First-principles data

rev-vdW-DF2 gives ZnAl2GeO6 (P-3m1) (on the lattice of ZnGa2GeO6) a bulk elastic modulus of 58 GPa.
GAM predicts that the strontium telluride SrTe₃ (P-42₁m) has a bulk elastic modulus of 18 GPa.
MACE-MPA-0 (machine-learned potential) gives the lead tin niobium oxide Pb₂SnNb₃O₉ (Cmmm) a bulk elastic modulus of 183 GPa.
r2SCAN+rVV10 predicts that the cobalt iodide CoI₃ (C2/m) has a bulk elastic modulus of 21 GPa.
DFT-r2SCAN predicts that C4 Hf5 O1 (Immm) has a bulk elastic modulus of 239 GPa.
vdW-DF2 gives the cadmium oxide CdO (Fm-3m) a bulk elastic modulus of 112 GPa. In the lab, CdO (Fm-3m) shows a bulk modulus of 147 GPa (powder, high-pressure X-ray diffraction).
SevenNet-0 (machine-learned potential) gives the strontium gold oxide SrAuO₂ (Cmmm) a bulk elastic modulus of 89 GPa.
MEAM (force field) predicts that intermetallic CrMn₃ (Pm-3m) has a bulk elastic modulus of 147 GPa.
PBEsol+D3(BJ) predicts that C6H12N2S4 (P-1) has a bulk elastic modulus of 19 GPa.
PET-MAD-S 1.6 (machine-learned potential) predicts that C3 Ge2 Sn5 (P3m1) has a bulk elastic modulus of 81 GPa.
SevenNet-0 (machine-learned potential) predicts that the lutetium nickel copper oxide LuNi₄Cu₃O₁₂ (Im-3) has a bulk elastic modulus of 125 GPa.
DFT-r2SCAN predicts that Sc6HfZrO2 (Cm) has a bulk elastic modulus of 91 GPa.
DFT-r2SCAN predicts that V5WRu4 (P4/mmm) has a bulk elastic modulus of 269 GPa.
PET-OMat-S (machine-learned potential) gives intermetallic MoFe₇ (P-6m2) a bulk elastic modulus of 136 GPa.
MACE-MPA-0 (machine-learned potential) gives Ge2 Ni1 Si2 V3 (Pmm2) a bulk elastic modulus of 137 GPa.
SevenNet-l3i5 (machine-learned potential) gives La6Cu2ZnAg3 (I4mm) a bulk elastic modulus of 50 GPa.
MACE-MPA-0 (machine-learned potential) predicts that Ge1 Pt2 Sn1 (Fdd2) has a bulk elastic modulus of 123 GPa.
rev-vdW-DF2 gives F1 Se1 Y1 (C2/m) a bulk elastic modulus of 64 GPa.
DFT-r2SCAN gives the scandium rhodium tin germanide Sc₂Rh₄SnGe (P4/nmm) a bulk elastic modulus of 178 GPa.
PET-OMat-S (machine-learned potential) gives S1 Te2 Zn3 (Imm2) a bulk elastic modulus of 48 GPa.
DFT-HSE06 predicts that Ba1 Ga2 Se2 Te2 (Cccm) has a bulk elastic modulus of 25 GPa.
SevenNet-l3i5+D3(BJ) (machine-learned potential) gives Ba1 Ca2 F1 Ga1 O4 (I4/mcm) a bulk elastic modulus of 99 GPa.
PET-OMat-S (machine-learned potential) predicts that MnCoFe2Ni2 (P2/m) has a bulk elastic modulus of 82 GPa.
DFT-PBEsol gives the rubidium mercury tin selenide Rb₂HgSnSe₄ (I-42m) a bulk elastic modulus of 21 GPa.
PET-OMat-S (machine-learned potential) predicts that the iron hafnium silicide Fe₂Hf₃Si₄ (C2/m) has a bulk elastic modulus of 166 GPa.
r2SCAN+D3(BJ) predicts that the iron iodide FeI₄ (I-42m) has a bulk elastic modulus of 12 GPa.
PET-OMat-S (machine-learned potential) gives PdZn2Al (P63/mmc) a bulk elastic modulus of 104 GPa.
MACE-MPA-0 (machine-learned potential) gives Bi1 La4 Mg4 O2 Sb3 (Amm2) a bulk elastic modulus of 58 GPa.
DFT-PBEsol predicts that Al3 As2 In3 Sb4 (P3m1) has a bulk elastic modulus of 51 GPa.
CHGNet 0.3.0 (machine-learned potential) predicts that orthorhombic Np has a bulk elastic modulus of 203 GPa. Experimentally, it has a bulk modulus of 118 GPa (α, 298 K, high-pressure X-ray diffraction).
PET-OMat-S (machine-learned potential) gives Cs1 H1 Mo1 N2 O9 (P2₁/c) a bulk elastic modulus of 7 GPa.
PET-OMat-S (machine-learned potential) predicts that intermetallic SrPdIn (P-62m) has a bulk elastic modulus of 52 GPa.